DFT results

## monoclinic BU (space group C2/m, #12)
DFT-PBE results
volume: 13.4 A^3/atom

## orthorhombic INpS (space group Pmmn, #59)
r²SCAN+rVV10 results
volume: 36.2 A^3/atom

## tetragonal FeO (space group P-4m2, #115)
r²SCAN+U results
volume: 12.3 A^3/atom
experiment: FeO (R-3m): volume = 10.07 Å³/atom (8 K, diffraction)

## Co2Ni2H (space group P-3m1)
DFT-r2SCAN results
volume: 8.9 A^3/atom

## MnAuGe (space group F-43m)
DFT-r2SCAN results
volume: 19.0 A^3/atom

## orthorhombic Cd<sub>2</sub>PtY (space group Cmcm, #63)
DFT-r2SCAN results
volume: 21.7 A^3/atom

## Na4CrH5 (space group P4/nmm)
DFT-r2SCAN results
volume: 13.9 A^3/atom

## monoclinic AgCl<sub>6</sub>K<sub>2</sub>Pt (space group P2<sub>1</sub>/c, #14)
HSEsol results
volume: 24.8 A^3/atom

## orthorhombic Cu<sub>13</sub>Se<sub>16</sub>Ti<sub>5</sub> (space group Pmm2, #25)
r²SCAN+rVV10 results
volume: 20.5 A^3/atom

## orthorhombic Bi<sub>2</sub>Ni (space group Pnma, #62)
r²SCAN+rVV10 results
volume: 23.4 A^3/atom

## triclinic B<sub>4</sub>H<sub>4</sub>S<sub>6</sub> (space group P-1, #2)
r²SCAN+D4 results
volume: 17.4 A^3/atom

## monoclinic AgCuF<sub>6</sub>Ni (space group Pc, #7)
r²SCAN+U results
volume: 12.4 A^3/atom